WC-type NbN, uniaxially strained by +3% along [1-100] by r²SCAN => V/N 11.3 Å³/atom; vs experiment: unstrained NbN (P-6m2): volume = 10.44 Å³/atom (diffraction)
MoFeB2 (space group Pmc2_1, no. 26) by MACE-MPA-0 (machine-learned potential) (remark: without LO-TO splitting) => ω_max(Γ) 721 cm⁻¹